Compound & Case & Theory & Remark & ω$_{max}$(Γ) [cm-1] & lab value \\
\hline
chalcopyrite magnesium silicon nitride & at 5 gigapascals & r²SCAN & without LO-TO splitting & 909 & MgSiN2 (wurtzite-derived orthorhombic, Pna21) at ambient pressure: highest zone-centre phonon 1026 cm⁻¹ (powder, Raman) \\